Calculated properties

YAl2BO6 (P21/c)
functional: an estimate of Ce³⁺'s light (r²SCAN+U ΔSCF and a learned potential's force constants)
estimated ΔE<sub>Stokes</sub>(Ce³⁺): 0.91 eV
estimated FWHM of each of the two Ce³⁺ emission bands at room temperature: 376 meV

x-dicalcium silicate (#14)
functional: an estimate of Ce³⁺'s light (PBEsol ΔSCF and a learned potential's force constants)
estimated ΔE<sub>Stokes</sub>(Ce³⁺): 0.22 eV
estimated FWHM of each of the two Ce³⁺ emission bands at room temperature: 190 meV

Sr<sub>3</sub>SiO<sub>5</sub> (tristrontium silicate) (#130)
functional: an estimate of Ce³⁺'s light (PBEsol ΔSCF and a learned potential's force constants)
estimated ΔE<sub>Stokes</sub>(Ce³⁺): 0.28 eV
estimated FWHM of each of the two Ce³⁺ emission bands at room temperature: 217 meV

grossular (Ca<sub>3</sub>Al<sub>2</sub>Si<sub>3</sub>O<sub>12</sub>)
functional: an estimate of Ce³⁺'s light (r²SCAN+U ΔSCF and a learned potential's force constants)
estimated ΔE<sub>Stokes</sub>(Ce³⁺): 0.24 eV
estimated FWHM of each of the two Ce³⁺ emission bands at room temperature: 213 meV